Calculated properties

MnRhCoAl (space group P4$_2$/mmc) was studied in GGA-PBEsol, where its near-Fermi-level density of states (DOS, window half-width ≈ 0.4 eV) equals 0.495 states/eV per atom, its electron spin polarization in an energy window around E$_F$ equals 60.45 %, its max. atomic spin moment m$_s$ equals 3.081 μ_B and its energy relative to the ordered F$\bar{4}$3m structure equals 16.21 meV atom⁻¹. Within GGA-PBEsol, Cd$_6$S$_2$Se$_3$Te (space group Pm) (-1.6% [001] uniaxial strain) is found to have a hole effective mass m$_h$* harmonically averaged over directions of 0.178 mₑ, an energy relative to the unstrained structure of 1.454 meV atom⁻¹ and a uniaxial stress (tension positive) of -0.925 GPa. Within GGA-PBEsol, Ba$_3$ZnSe$_4$ (space group R$\bar{3}$c) (-0.8% [0001] uniaxial strain) is found to have a photon energy at which the absorption coefficient reaches 10 μm⁻¹ of 2.571 eV, a reflectance R at λ = 589 nm of 23.86 %, a refractive index at a wavelength of 589 nm of 2.909, an imaginary refractive index (589 nm) of 0.052, a refractive index at a wavelength of 193 nm of 1.568 and an imaginary refractive index (193 nm) of 2.181. Within GGA-PBEsol, YRu (space group P6$_3$/mmc) is found to have a cell volume per atom of 22.3 A^3/atom. Within HSE, GdAgS$_2$ (space group I4$_1$md) (remark: doubtful: it includes the strain energy of another functional's geometry) is found to have a formation enthalpy of -1.46 eV atom⁻¹. Within HSE06+D3(BJ), anorpiment (As$_2$S$_3$) (space group P$\bar{1}$) (at 1 GPa) is found to have a theoretical E$_g$ (direct) of 2.766 eV, a hole effective mass m$_h$* harmonically averaged over directions of 1.163 mₑ and a median energy of optical transitions of 5.966 eV. Measurements on As2S3 (phase not stated) at ambient pressure find a smallest direct gap of 2.9 eV (single crystal, 10 K, strong direct-transition edge, optical absorption). orthorhombic Al2GaInAu4S8 (space group #38) was studied in r²SCAN, where its photon energy at which the absorption coefficient reaches 10 μm⁻¹ equals 2.529 eV, its reflectance R at λ = 589 nm equals 25.43 %, its refractive index at a wavelength of 589 nm equals 3.004, its imaginary refractive index (589 nm) equals 0.286, its refractive index at a wavelength of 193 nm equals 2.456 and its imaginary refractive index (193 nm) equals 1.647. UNi2B2C (space group I4/mmm) was studied in PBEsol+SOC, where its near-Fermi-level density of states (DOS, window half-width ≈ 0.4 eV) equals 1.042 states/eV per atom, its max. atomic spin moment m$_s$ equals 0.612 μ_B and its maximum absolute site-resolved orbital moment m$_{orb}$ equals 0.543 μ_B. Within GGA-PBEsol, Li$_2$CdSiS$_2$Se$_2$ (space group Fmm2) is found to have a median energy of optical transitions of 5.888 eV. Within HISS, LaAu$_4$Al$_3$ (space group P4/mmm) is found to have a near-Fermi-level density of states (DOS, window half-width ≈ 0.2 eV) of 0.458 states/eV per atom. Mn$_2$Rh$_3$Ge (space group P$\bar{3}$m1) (at 6 GPa) was studied in rVV10, where its near-Fermi-level density of states (DOS, window half-width ≈ 0.2 eV) equals 0.305 states/eV per atom, its electron spin polarization in an energy window around E$_F$ equals 65.80 %, its max. atomic spin moment m$_s$ equals 3.637 μ_B, its MCA energy (positive for easy-axis anisotropy) equals 0.024 meV atom⁻¹, its volumetric magnetocrystalline anisotropy K$_{mc}$ (positive for easy axis, negative for easy plane) equals 0.278 MJ/m³ and its orbital magnetic moment of the most magnetic element equals 0.026 μ_B. orthorhombic TiZnCu2S2Se2 (space group Fmm2) was studied in PET-MAD-S 1.6 (machine-learned potential), where its K$_0$ equals 75 GPa. rorisite (CaFCl) (space group P4/nmm) was studied in HSE (remark: without LO-TO splitting), where its top zone-centre optical mode equals 341 cm⁻¹. GeS$_2$ (space group P2$_1$/c) (using the SiS$_2$ cell parameters) was studied in r2SCAN+D3(BJ), where its hole effective mass m$_h$* harmonically averaged over directions equals 0.735 mₑ. Within r²SCAN, CsInS$_2$ (space group R$\bar{3}$m) (using the CsScS$_2$ cell parameters) is found to have a conduction-band effective mass of 0.39 mₑ. MnFe$_3$Co$_2$Pt$_4$ (space group Pmm2) was studied in HSE, where its magnetic moment equals 1.99 Bohr magnetons per atom. Within HSE, Na2BaBe2F8 (space group R-3m) (remark: doubtful) is found to have a hole effective mass m$_h$* harmonically averaged over directions of 7.963 mₑ. Within PET-MAD-S 1.6 (machine-learned potential), Cs4Ca2Cl4IBr3 (space group Amm2) (-0.5% uniaxial strain along [010]) is found to have a cell volume per atom of 38.6 A^3/atom. ScNi$_2$ (space group Fd$\bar{3}$m) (-2% [001] uniaxial strain) was studied in GGA-PBEsol, where its near-Fermi-level density of states (DOS, window half-width ≈ 0.2 eV) equals 0.711 states/eV per atom, its energy relative to the unstrained structure equals 2.315 meV atom⁻¹ and its uniaxial stress (tension positive) equals -2.799 GPa. Within WC+SOC, Ti$_3$Ga (space group I4/mmm) is found to have a near-Fermi-level density of states (DOS, window half-width ≈ 0.2 eV) of 0.960 states/eV per atom and an average v$_F$ of 2.510 10⁵ m/s. TiN$_2$ (space group Pnnm) was studied in r²SCAN, where its ρ$_{calc}$ equals 4.372 g cm⁻³, its ⟨d$_{NN}$⟩ equals 1.639 Å, its unit-cell parameter a equals 3.886 Å, its lattice parameter b equals 4.875 Å, its cell parameter along the c axis equals 3.043 Å and its average distance from the Ti site to its 6 nearest neighbors equals 2.094 Å. MgCd$_3$Zn$_2$S$_6$ (space group P3m1) was studied in PET-OMAD-S+D3(BJ) (machine-learned potential), where its lowest Γ-point phonon frequency excluding acoustic modes (imaginary reported as negative) equals 26.26 cm⁻¹. Sm2CN2O2 (space group P-3m1) was studied in GGA-PBEsol, where its magnetic moment equals 1.43 Bohr magnetons per atom. AgTl$_5$ (space group P4/mmm) (using the AgIn$_5$ cell parameters) was studied in PET-OMAD-S (machine-learned potential), where its K$_0$ equals 69 GPa. CaNb$_2$S$_6$ (space group C2/m) (-3% [100] uniaxial strain) was studied in N12-SX, where its theoretical bandgap equals 1.77 eV. Within HSE, LiAgSiSSe$_2$ (space group P2$_1$) is found to have a cell volume per atom of 22.6 A^3/atom. MnSe (space group P-3m1) (+2% biaxial strain in the (0001) plane, other dimensions held) was studied in r2SCAN+rVV10, where its theoretical E$_g$ (direct) equals 1.893 eV. Measurements on MnSe (F-43m) find a band gap of 3.4 eV (film). Within HSE, Au2GaAsSe4 (space group I-4) is found to have a unit-cell parameter a of 5.968 Å, a cell parameter along the c axis of 11.68 Å, a ρ$_{calc}$ of 6.820 g cm⁻³ and a ⟨d$_{NN}$⟩ of 2.503 Å. Within GGA-PBEsol, Hf$_6$AlGaN (space group P3m1) is found to have a formation enthalpy of -0.62 eV atom⁻¹. Within PBEsol+SOC, LiErNiSn (space group F$\bar{4}$3m) is found to have a near-Fermi-level density of states (DOS, window half-width ≈ 0.2 eV) of 1.844 states/eV per atom, a max. atomic spin moment m$_s$ of 2.467 μ_B and a maximum absolute site-resolved orbital moment m$_{orb}$ of 3.174 μ_B. Co$_2$AuCuSn$_4$ (space group P$\bar{3}$m1) was studied in HSE, where its cell volume per atom equals 18.3 A^3/atom. Ni$_2$Ag$_2$Cu$_3$Al$_3$ (space group Cm) was studied in GGA-PBEsol, where its formation enthalpy equals -0.12 eV atom⁻¹.